DFT results

| compound | symmetry | case | method | result | measured |
|---|---|---|---|---|---|
| cubic PbZrO3 | - | - | HSE06 | lattice constant a 4.151 Å; density 8.044 g/cm³; mean distance to the nearest neighbour 2.247 Å | a = 4.16 Å (cubic perovskite, paraelectric, 523 K), density = 7.9826 g/cm³ (cubic perovskite, 520 K, X-ray density from lattice constant) |
| orthorhombic TiCoNiCu | Pmmm | - | SevenNet-0 (machine-learned potential) | shear modulus (Hill average) 49.86 GPa; Young's modulus (Hill average) 135.6 GPa; Poisson's ratio (Hill average) 0.360; longitudinal speed of sound in a polycrystal 5.352 km/s; transverse speed of sound in a polycrystal 2.505 km/s; elastic Debye temperature 367.1 K | - |
| rhombohedral Ti3VCrN5 | R3m | - | MACE-MPA-0 (machine-learned potential) | volume 9.1 Å³/atom | - |
| monoclinic Ta2HfVC3 | Cm | - | PBEsol | density of states within about 0.2 eV of the Fermi level 0.415 states/eV per atom | - |
| monoclinic Sn3Sc2Se3Te3 | C2/m | - | MACE-MPA-0 (machine-learned potential) | volume 28.7 Å³/atom | - |
| hcp Ru | P63/mmc | +0.8% biaxial strain in the (0001) plane | SCAN | volume 13.5 Å³/atom | unstrained Ru (P63/mmc): volume = 13.57 Å³/atom (diffraction) |
| orthorhombic Pb3SnS2Se2 | Pmm2 | +1.5% uniaxial strain along [100] | SOGGA | energy relative to the unstrained cell 0.842 meV/atom; uniaxial stress, positive in tension 0.691 GPa | - |
| TaNb9 | P4/mmm | +2% biaxial strain in the (001) plane | r²SCAN | volume 18.3 Å³/atom | - |